Computed values

* C15 ZrFe2 (space group Fd-3m): DFT-r2SCAN density of electronic states g(E) within roughly 0.2 eV on either side of the Fermi level 0.529 states/eV per atom, spin polarisation near the Fermi level 2.44 %, largest atomic spin magnetic moment 2.324 μ_B [experiment: ordered moment 2.11 μB (for Fe, leaving out a diffuse negative magnetisation, at 4.2 K, by polarised neutron diffraction, on a single crystal)]
* Fe2CoPd2Ni (space group Amm2), +3% strain along the [010] axis, no transverse cell relaxation: DFT-PBEsol density of electronic states g(E) within roughly 0.2 eV on either side of the Fermi level 0.863 states/eV per atom, spin polarisation near the Fermi level -65.27 %, largest atomic spin magnetic moment 3.026 μ_B
* ordered W0.5Mo0.5 (space group Cmmm), -1.5% (010) biaxial strain: DFT-PBE density of electronic states g(E) within roughly 0.2 eV on either side of the Fermi level 0.529 states/eV per atom, average electron speed at the Fermi level 7.537 10⁵ m/s, mean in-plane normal stress in the tension-positive convention -7.618 GPa
* TaMoSe4 (space group P-6m2), -1.5% (0001) biaxial strain: PBE+D3(BJ) density of electronic states g(E) within roughly 0.2 eV on either side of the Fermi level 0.438 states/eV per atom, E(ε) − E(0) 6.632 meV per atom, mean in-plane normal stress in the tension-positive convention -3.370 GPa
* PdNiZn2 (space group P4/mmm), uniaxial strain ε = +1.6% along [110]: DFT (LDA) density of electronic states g(E) within roughly 0.2 eV on either side of the Fermi level 0.388 states/eV per atom, average electron speed at the Fermi level 6.170 10⁵ m/s
* TiWCo4 (space group F-43m), +2.25% (111) biaxial strain: DFT-PBE density of electronic states g(E) within roughly 0.2 eV on either side of the Fermi level 1.635 states/eV per atom, spin polarisation near the Fermi level -21.96 %, largest atomic spin magnetic moment 0.712 μ_B, E(ε) − E(0) 15.84 meV per atom, mean in-plane normal stress in the tension-positive convention 9.072 GPa
* ordered Nb0.8Ta0.2N (space group P-6m2), uniaxial strain ε = +2% along [0001]: RPBE density of electronic states g(E) within roughly 0.2 eV on either side of the Fermi level 0.075 states/eV per atom
* Hf2GeO6 (space group I4/mmm): DFT-PBE (remark: doubtful) density of electronic states g(E) within roughly 0.2 eV on either side of the Fermi level 0.013 states/eV per atom